Simulation summary

ordered Zr0.5Ti0.5O2 (space group No. 109)
functional: DFT (PBEsol)
volume per atom: 11.5 Å3/atom

ordered ZnS0.25Se0.25Te0.5 (space group No. 38)
functional: DFT (PBEsol)
volume per atom: 24.2 Å3/atom

BaYPt2 (space group No. 123)
functional: DFT (r2SCAN)
volume per atom: 24.4 Å3/atom

Ag2Ga2S3O (space group No. 5)
functional: DFT (r2SCAN)
volume per atom: 19.2 Å3/atom

Nb7WCo16 (space group No. 215)
functional: SevenNet-l3i5 (machine-learned potential)
volume per atom: 12.7 Å3/atom

SnPtS2Te2 (space group No. 44)
functional: DFT (PBEsol)
volume per atom: 25.5 Å3/atom

PtF4 (space group No. 109)
functional: DFT (r2SCAN)
remark: doubtful: two programs disagree under PBEsol
volume per atom: 12.9 Å3/atom
observed: PtF4 (Fdd2): volume = 12.71 Å³/atom (293 K, diffraction)

Sc3Ru2Cu (space group P4/mmm)
functional: DFT (PBEsol)
volume per atom: 16.2 Å3/atom

Pd2CoCuIn8 (space group No. 139)
functional: HSE12s
volume per atom: 21.0 Å3/atom

Mg2Hf2Pt3 (space group No. 166)
functional: DFT (r2SCAN)
volume per atom: 18.9 Å3/atom

CrNi4 (space group No. 87)
functional: DFT-LDA
volume per atom: 10.1 Å3/atom

CaCu3Si2Ge2O12 (space group No. 12)
functional: DFT (PBEsol)
volume per atom: 8.9 Å3/atom

ordered Sr1.5Ca0.5Pd2CuGe3 (space group No. 8)
functional: DFT (PBEsol)
volume per atom: 20.0 Å3/atom

Sr6Pt2Au (space group No. 162)
functional: DFT (r2SCAN)
volume per atom: 38.9 Å3/atom

Mo3W3Si2 (space group R32)
functional: DFT (r2SCAN)
volume per atom: 14.7 Å3/atom

B1 ZrN
functional: PET-OMat-S (machine-learned potential)
volume per atom: 12.1 Å3/atom
observed: volume = 11.99 Å³/atom (diffraction)

Sc2ZrS (space group No. 12)
functional: DFT-LDA
volume per atom: 19.9 Å3/atom

Hf3ZrNb2V2N8 (space group P1)
functional: hybrid DFT (HSE06)
volume per atom: 10.8 Å3/atom

SrPtTeO6 (space group No. 149)
functional: MACE-MPA-0 (machine-learned potential)
volume per atom: 14.8 Å3/atom

Hf5ZrO6 (space group No. 174)
functional: SCAN+rVV10
volume per atom: 12.2 Å3/atom

Hg3Cd3Se2Te4 (space group Pmm2)
functional: Stillinger-Weber (force field)
volume per atom: 31.7 Å3/atom

MgCd3Zn2S6 (space group Cm)
functional: DFT (PBEsol)
volume per atom: 22.4 Å3/atom

ordered Hg0.75Zn0.125Cd0.125Te (space group No. 1)
functional: DFT-LDA
volume per atom: 31.8 Å3/atom

SrPdIn4 (space group No. 63)
functional: hybrid DFT (HSE06)
volume per atom: 24.8 Å3/atom